Simulation summary

infinite-layer SrCuO2, biaxial ε∥ = -1.6%, (001) plane
functional: optPBE-vdW
remark: without LO-TO splitting
top zone-centre optical mode: 539 1/cm
lab value: unstrained SrCuO2 (Cmcm): highest zone-centre phonon = 580 cm⁻¹ (single crystal, polarized far-infrared reflectivity fit)